{"formula": "C₆NbTa₄Ti", "sg": "No. 156", "xc": "MS-B86bl", "density of states within about 0.4 eV of the Fermi energy [states/eV per atom]": 0.315}
{"formula": "FeLiO₆Pb₂", "sg": "No. 15", "xc": "PET-OMat-S (machine-learned potential)", "remark": "not the ground state", "volume [Å³/atom]": 14}
{"formula": "Ca₂InPd₄Sb₃", "sg": "No. 115", "case": "In(Pd)⁰ (site 3 of 3), 30-atom simulation cell, with respect to the elemental phases", "xc": "DFT-r2SCAN", "formation energy [eV]": 1.4}
{"formula": "FePt₄Rh₅", "sg": "No. 123", "xc": "vdW-DF-cx", "remark": "not the ground state", "net magnetic moment μ [Bohr magnetons per atom]": 0.2}
{"formula": "CoLaSb₂", "sg": "No. 129", "case": "(101) surface plane, film thickness 11.9 Å", "xc": "HSE03", "density of states within about 0.2 eV of the Fermi energy [states/eV per atom]": 0.298, "spin polarization P close to the Fermi level [%]": -12.12, "highest spin moment of any atom [μB]": 1.919}
{"formula": "ilmenite O₃SnZn", "case": "Ag(Sn), 1 of 8 replaced", "xc": "DFT-PBEsol", "net μ_spin per cell [μB]": 1, "highest spin moment of any atom [μB]": 0.335}
{"formula": "Cd4MnS5", "sg": "I-4", "case": "Se substituting for S (next to 3 Cd and 1 Mn), 1 in 15", "xc": "CAM-B3LYP", "calculated maximum gap around the Fermi energy [eV]": 4.548, "calculated energy gap between occupied and unoccupied states [eV]": 4.548, "net μ_spin per cell [μB]": 15, "highest spin moment of any atom [μB]": 4.452}
{"formula": "BrMgSbSe₂", "case": "(110) slab, approximately 11 Å thick, indexed in the ordered unit cell, with Cl on the outermost Br sites", "xc": "DFT-PBEsol", "ionization potential [eV]": 5.7}
{"formula": "PuRh₃", "sg": "No. 221", "xc": "rev-vdW-DF2", "density of states within about 0.2 eV of the Fermi energy [states/eV per atom]": 4.249, "mean carrier speed at the Fermi energy [10⁵ m/s]": 1.037}
{"formula": "ZrCuSiP", "sg": "P4/nmm", "case": "neutral Zr vacancy, 32-atom cell", "xc": "DFT-r2SCAN", "density of states within about 0.4 eV of the Fermi energy [states/eV per atom]": 0.263}
{"formula": "O₂Te", "sg": "No. 46", "xc": "DFT-HSE06", "ΔH_f [eV/atom]": -0.9, "experiment": "O2Te (P41212): formation enthalpy = -322.7 kJ/mol"}
{"formula": "Ba₄BiOP", "sg": "No. 107", "case": "(100) surface plane, film thickness 5.1 Å", "xc": "DFT-HSE06", "calculated E_gap [eV]": 0.9}